According to r2SCAN+D3(BJ)-ATM, MoGe2 (molybdenum digermanide) in P6222 (+0.75% equibiaxial strain in (0001)) has a mean atomic volume of 15.0 Å^3/atom. When unstrained MoGe2 (Pnma) is measured, the volume is 15.65 Å³/atom (diffraction).
According to PBEsol, La2NiZnO6 in R-3 has a mean atomic volume of 11.4 Å^3/atom.